According to GFN1-xTB (tight binding), SnSi4C5 (Imm2) has a cell volume per atom of 11.6 Å³ per atom.
According to GGA-PBEsol, YTeF (P4/nmm) has a cell volume per atom of 19.9 Å³ per atom.
At the PET-OMAD-S (machine-learned potential) level, ferroelectric LiTaO3 (R3c) shows a cell volume per atom of 10.5 Å³ per atom. Experimentally, LiTaO3 (R3c) has a volume of 10.56 Å³/atom (diffraction).
At the GGA-PBE level, In2AlN3 (Cmc21) shows a cell volume per atom of 14.0 Å³ per atom.
At the PET-OMat-S (machine-learned potential) level, LaRu3SiSb (P-6m2) shows a cell volume per atom of 18.7 Å³ per atom.
At the GGA-PBEsol level, L12 NdPt3 shows a cell volume per atom of 17.3 Å³ per atom. Measurements on NdPt3 (Pm-3m) find a volume of 16.72 Å³/atom (diffraction).
At the DFT-LDA level, KNaI2 (R-3m) shows a cell volume per atom of 35.0 Å³ per atom.
According to SevenNet-l3i5+D3(BJ) (machine-learned potential), BGaAlP3 (Imm2) has a cell volume per atom of 16.1 Å³ per atom.
At the PET-MAD-S 1.6 (machine-learned potential) level, HfZrCN (P3m1) shows a cell volume per atom of 12.3 Å³ per atom.
According to PW91, hexagonal-diamond Ge (P63/mmc) has a cell volume per atom of 24.5 Å³ per atom. In the lab, Ge (Fd-3m) shows a volume of 22.63 Å³/atom (298 K, diffraction).
According to r2SCAN meta-GGA, diamond cubic Si has a cell volume per atom of 20.2 Å³ per atom. In experiments on it, the volume is 20.02 Å³/atom (diffraction).
At the GGA-PBE level, zinc-blende AlAs shows a cell volume per atom of 23.6 Å³ per atom. As measured, it has a volume of 22.67 Å³/atom (diffraction).
At the MS2 level, KNaNiF6 (F-43m) shows a cell volume per atom of 13.4 Å³ per atom.
At the PET-OMat-S (machine-learned potential) level, Ba2Sr2MoRuO8 (Amm2) shows a cell volume per atom of 15.1 Å³ per atom.
According to DFT-LDA, In4Al4S3Se5 (Pm) has a cell volume per atom of 25.1 Å³ per atom.
At the GGA-PBE level, Sc2AlN3 (P-3m1) shows a cell volume per atom of 10.5 Å³ per atom.